At the r2SCAN+rVV10 level, Hg2MgS3 (Imm2) shows an atomic volume of 24.5 Å3/atom.
At the r2SCAN+rVV10 level, Zr3GeO (Cmcm) shows a surface energy γ of the lowest-energy face in its most stable termination of 1.66 J/m^2 and a work function Φ for the most stable facet and termination of 3.75 eV.
At the r2SCAN level, Cu6YO8 (110) (Fm-3m) (slab: large) shows an adsorption energy E_ads of O at the r2SCAN level of 2.74 eV, an adsorption energy of OH calculated with the r²SCAN functional of 0.64 eV and an atomic oxygen adsorption energy minus OH adsorption energy from the r²SCAN meta-GGA of 2.10 eV.
According to r2SCAN+rVV10, ZnAg2SiTeS3 (P1) has a bulk modulus B of 54 GPa.
At the r2SCAN level, dolomite-type MgSnB2O6 shows a D_calc of 4.51 g/cc, a formation energy ΔE_cp relative to the most competing phases of -22 meV atom⁻¹ and a cohesion energy of 5.95 eV/atom.
At the r2SCAN, without spin-orbit coupling, over all directions level, Mg2CdS3 (Fdd2) shows a m_e* of 0.27 m_0.
According to r2SCAN+U, β-Nb2CuO6 has a net spin moment of 0.00 μ_B/atom.
In experiments on PrCuSb2 (P4/nmm), the saturation moment per atom is 0.35 μB (layered tetragonal, single crystal, in a saturating field, along c, 3 K, SQUID magnetisation). At the r2SCAN+rVV10 level, PrCuSb2 (P4/nmm) (remark: 4f moments left out) shows a net spin moment of 0.00 μ_B/atom.
At the HSE06 with spin-orbit coupling where it matters, at 300 K level, PbTl4Te3 (I4/mcm) shows a HSE06 density-of-states hole mass m_dh of 0.62 m_0.
According to the study of a defect (r2SCAN, against HSE06's band edges), the point defect O(i) in Al2AsP (P-4m2) has a defect formation energy (DFE) with E_F at the center of the band gap, under defect-favoring growth conditions of 2.52 eV and an interstitial formation energy at mid-gap (elemental reference) of -2.16 eV.
According to RPBE, Ag7Sn3 (P21/m) (compare: elements) has a V_RPBE of 20.85 Å3/atom and a RPBE enthalpy of formation ΔH_f at 0 K of 0.013 eV/atom.
According to r2SCAN, Hf3ScN2 (P-3m1) has a shear modulus G of 76 GPa and a Young modulus of 197 GPa.